Calculated properties

When Hf2Cu (I4/mmm) is measured, the volume is 18.64 Å³/atom (diffraction).
Q: What does r2SCAN give for MoSi2-type Hf2Cu [I4/mmm]?
A: The cell volume per atom is 18.5 Å³/atom.

Q: What does vdW-DF-cx give for CsIF6 [R-3]?
A: The cell volume per atom is 19.8 Å³/atom.